Simulation summary

ordered Ga$_{0.6}$Al$_{0.4}$As$_{0.8}$Sb$_{0.2}$ in No. 44
functional: PBE
volume: 24.9 Å³ per atom

A15 Nb3Ga in Pm-3n
functional: LDA
volume: 16.4 Å³ per atom
expt.: volume 17.21 Å³/atom (diffraction)

Cr$_{2}$NCl in No. 156
functional: PBEsol
remark: doubtful
volume: 12.2 Å³ per atom

CaZn$_{2}$Pd$_{3}$ in No. 191
functional: PET-OMat-S (machine-learned potential)
volume: 18.2 Å³ per atom